Hf₂Zr₃O₁₀ (C2/m, no. 12); PBE (remark: doubtful: it includes the strain energy of another functional's geometry); E_f -3.43 eV per atom
Sb3B5N8 (Pmm2); rev-vdW-DF2; E_f 0.02 eV per atom
LaYTa₂O₈ (P2, no. 3); r²SCAN (remark: doubtful: it includes the strain energy of another functional's geometry); E_f -3.57 eV per atom
YTaO₄ (I4̄m2, no. 119); r²SCAN (remark: doubtful: it includes the strain energy of another functional's geometry); E_f -3.49 eV per atom [measured: YTaO4 (M' monoclinic, P2/c): formation enthalpy -2067 kJ/mol, or -3.571 eV/atom (powder, 298 K, oxide melt solution calorimetry with literature oxide enthalpies)]